PbSb2SnO6 in R3 by DFT (PBEsol) => volume 18.7 Å³/atom
tetragonal AlB2N2P in I-4m2, under uniaxial strain of +3% in the [001] direction, other dimensions fixed by DFT (PBEsol) => energy relative to the unstrained cell 10.13 meV/atom, uniaxial stress, positive in tension 11.64 GPa
Sb2S2Se in R-3m by r2SCAN+rVV10 => volume 25.3 Å³/atom
rhombohedral KNaBa2Br6 in R3, -1.5% (0001) biaxial strain by r2SCAN+SOC => volume 39.1 Å³/atom
trigonal HfTi3S3Se5 in P3m1 by HSE06+D3(BJ) => calculated band gap 0.00 eV
Hf2ZrSSe5 in Cm, +1% biaxial strain in the (001) plane by vdW-DF3-opt1 => calculated smallest direct gap 1.262 eV
trigonal Cd4Hg2STe5 in P3m1 by hybrid DFT (HSE06) => calculated smallest direct gap 0.388 eV
monoclinic NaZn2AlSe3S in Cm by DFT (PBEsol) => mean electronic relative permittivity 5.883, long-wavelength refractive index (mean over directions) 2.425
hexagonal SrCu2Ga3 in P6/mmm by DFT (PBEsol) (remark: without LO-TO splitting) => highest zone-center phonon frequency 228 cm-1
rhombohedral Zn2TiGeO6 in R3 by DFT (r2SCAN) => hole mass (harmonic mean over directions) 2.702 m_e, highest zone-centre vibration of the computed cell 768.4 cm⁻¹, energy of mixing from ZnTiO3 and ZnGeO3 in the R3c structure -5.135 meV/atom
hexagonal ScHBrI in P63mc, lattice parameters set to YHBrI values by HSE06+D3 (remark: without LO-TO splitting) => highest zone-center phonon frequency 901 cm-1
Mg2Zn3O5 in I-4m2, -2% biaxial strain in the (001) plane by DFT (PBEsol) => lowest optical phonon at the zone centre (negative if imaginary) 75.25 cm⁻¹, mean lattice thermal conductivity at 300 K 27.76 W/(m K), lattice thermal conductivity across the c axis at 300 K 32.81 W/(m K), mean lattice thermal conductivity at 300 K with a single isotope of each element 29.82 W/(m K)
trigonal ScGa5N6 in P3m1 by DFT (r2SCAN) (remark: without LO-TO splitting) => highest zone-center phonon frequency 742 cm-1
monoclinic hafnium silicate (HfSiO4) in P21/m by DFT (PBEsol) => shear modulus (Hill average) 72.28 GPa, Young's modulus (Hill average) 186.9 GPa, Poisson's ratio (Hill average) 0.293, longitudinal speed of sound in a polycrystal 5.889 km/s, transverse speed of sound in a polycrystal 3.187 km/s; vs measured: HfSiO4 (I41/amd): Young's modulus = 297 GPa (powder, nanoindentation)
tetragonal Sc2RuNi in P4/mmm by DFT (r2SCAN) => resistivity from phonons at 300 K (in the basal plane) 8.362 μΩ cm, resistivity from phonons at 300 K (along c) 4.911 μΩ cm, electron-phonon coupling constant λ 0.114, electrons' mean free path at 300 K 26.31 nm
orthorhombic Li4CuPBrCl in Imm2 by GW (G₀W₀@r2SCAN) => calculated smallest direct gap 2.179 eV